First-principles data

* SnHg$_2$ZnTe$_4$ [No. 156]: r2SCAN ΔH$_f$ -0.20 eV per atom
* BaPbF4 [P4/mmm]: PET-MAD-S 1.6 (machine-learned potential) ΔH$_f$ -3.40 eV per atom
* ordered Cd$_{0.25}$Hg$_{0.5}$Zn$_{0.25}$Te$_{0.5}$S$_{0.5}$ [No. 8]: rev-vdW-DF2 ΔH$_f$ -0.33 eV per atom
* RbAlO$_2$ [No. 122]: PBEsol ΔH$_f$ -2.57 eV per atom
* Zr$_2$Nb$_4$C$_3$ [No. 164]: r2SCAN ΔH$_f$ -0.62 eV per atom
* Fe$_8$Co$_2$AlSn [No. 139]: r2SCAN ΔH$_f$ -0.01 eV per atom
* ordered CuGaS$_{1.5}$Se$_{0.5}$ [No. 160]: vdW-DF3-opt2 (remark: doubtful: it includes the strain energy of another functional's geometry) ΔH$_f$ -0.33 eV per atom
* Cd3In3Bi3SeS2 [Cm]: PBEsol ΔH$_f$ -0.20 eV per atom
* Y$_3$Ru$_2$Ni [No. 123]: HSE06 (remark: doubtful: it includes the strain energy of another functional's geometry) ΔH$_f$ -0.47 eV per atom
* WTi$_2$VC$_4$ [No. 160]: r2SCAN ΔH$_f$ -0.66 eV per atom
* Sc$_6$InGa$_2$S$_3$ [No. 12]: r²SCAN+rVV10 ΔH$_f$ -1.39 eV per atom
* RbO$_3$Br [No. 160]: PBEsol+D3(BJ) (remark: doubtful: it includes the strain energy of another functional's geometry) ΔH$_f$ -0.77 eV per atom; vs experimental value: formation enthalpy = -367.27 kJ/mol (298 K)
* HgIn4Sb4Se [R3m]: r2SCAN ΔH$_f$ -0.25 eV per atom
* ordered AlP$_{0.2}$Sb$_{0.8}$ [No. 82]: PET-OMAD-S (machine-learned potential) ΔH$_f$ -0.19 eV per atom
* InBSb$_2$ [No. 160]: r²SCAN+SOC ΔH$_f$ 0.32 eV per atom
* Li2ScGaS4 [I-4]: r²SCAN+D3(BJ)-ATM ΔH$_f$ -1.56 eV per atom
* ZrTi$_2$W [No. 123]: PET-OMat-S (machine-learned potential) ΔH$_f$ 0.05 eV per atom
* Mg$_3$BAsO$_3$ [No. 194]: r2SCAN ΔH$_f$ -2.11 eV per atom
* sodium hexafluorobismuthate [P312]: HSE06 ΔH$_f$ -2.21 eV per atom
* Pt3S2 [R32]: rSCAN (remark: doubtful: it includes the strain energy of another functional's geometry) ΔH$_f$ -0.05 eV per atom
* Ta$_2$NbWC$_3$ [No. 160]: PET-OMat-S (machine-learned potential) ΔH$_f$ -0.42 eV per atom
* SrHfO$_3$ [No. 12]: r²SCAN+D3(BJ)-ATM ΔH$_f$ -3.56 eV per atom; vs experimental value: SrHfO3 (Pnma): formation enthalpy = -1784 kJ/mol (298 K, Kubaschewski's thermochemical tables)
* VNb$_2$TaC$_4$ [No. 47]: PET-MAD-S 1.6 (machine-learned potential) ΔH$_f$ -0.65 eV per atom
* Ba$_2$AlO$_3$Br [No. 129]: HSE06 (remark: doubtful: it includes the strain energy of another functional's geometry) ΔH$_f$ -2.76 eV per atom